At the SevenNet-l3i5 (machine-learned potential) level, Hf4CN3 (space group Pmmm) (uniaxial strain ε = +2.4% along [001]) shows an average volume per atom of 12 Å3/atom.
At the rigid-ion Morse (force field) level, tausonite (strontium titanate) (at a pressure of 16 GPa) shows an average volume per atom of 11 Å3/atom. Experimentally, SrTiO3 (Pm-3m) at ambient pressure has a volume of 11.85 Å³/atom (diffraction).